First-principles data

crystal & space group & theory & result & measured \\
\hline
inverse spinel Fe₂NiO₄ & #74 & r²SCAN+U & a 5.931 Å; b 5.904 Å; lattice parameter c 8.333 Å & - \\
aragonite-type PbCO₃ & - & HSE06 & a 6.234 Å; b 5.186 Å; lattice parameter c 8.494 Å & a = 6.141, b = 5.179, c = 8.492 Å (diffraction, on the paper's own axes) \\
CdCs₂Ge₃S₈ & #19 & r²SCAN-L & a 7.472 Å; b 12.849 Å; lattice parameter c 17.188 Å & a = 7.419, b = 12.51, c = 17.084 Å (293 K, diffraction, on the paper's own axes) \\
B2 CoHf & #221 & r²SCAN+D4 & a 3.163 Å & a = 3.165 Å (primitive cubic, powder, mechanically alloyed) \\
Bi₅Ti₃Cs & #191 & BLYP & a 5.914 Å; lattice parameter c 10.576 Å & - \\
NbInCa₂O₆ & #14 & revPBE+D3 & a 5.518 Å; b 5.737 Å; lattice parameter c 9.678 Å; ∠(a, c) 124.93 ° & - \\
full-Heusler SnTiCo₂ & - & r²SCAN+D3 & a 6.023 Å & a = 6.072 Å (295 K, X-ray powder diffraction) \\
post-perovskite PtCaO₃ & - & PBE & a 3.179 Å; b 9.987 Å; lattice parameter c 7.417 Å & a = 3.126, b = 9.92, c = 7.351 Å (diffraction, on the paper's own axes) \\
B2 AlRu & #221 & r2SCAN & a 2.981 Å & a = 2.992 Å (diffraction) \\
B2 MgLa & #221 & r²SCAN+D3 & a 3.947 Å & a = 3.965 Å (CsCl type, 298 K) \\
VCu₂RbS₄ & #40 & PBEsol & a 7.308 Å; b 18.103 Å; lattice parameter c 5.338 Å & a = 7.382, b = 18.187, c = 5.413 Å (293 K, diffraction, on the paper's own axes) \\
Yb2CdS4 & Fd-3m & r²SCANh & a 11.098 Å & a = 11.055 Å (experimental value from ICSD) \\
AlTa₄C₃ MAX phase & - & rVV10 & a 3.156 Å; lattice parameter c 24.352 Å & a = 3.11, c = 24.12 Å (α (413 MAX phase)) \\
Ba2YInSe5 & Cmc21 & PBEsol & a 4.243 Å; b 18.605 Å; lattice parameter c 13.184 Å & a = 4.252, b = 18.74, c = 13.271 Å (153 K, diffraction, on the paper's own axes) \\
montebrasite (LiAlPO₅H) & - & PBE0 & a 5.035 Å; b 5.194 Å; lattice parameter c 7.050 Å; lattice angle α 106.55 °; ∠(a, c) 109.28 °; γ 97.89 ° & a = 5.18, b = 7.15, c = 5.04 Å (triclinic montebrasite, structure determination from earlier work, on the paper's own axes) \\
rock-salt AgCl & Fm-3m & r²SCAN-L & a 5.574 Å & a = 5.55 Å (cubic) \\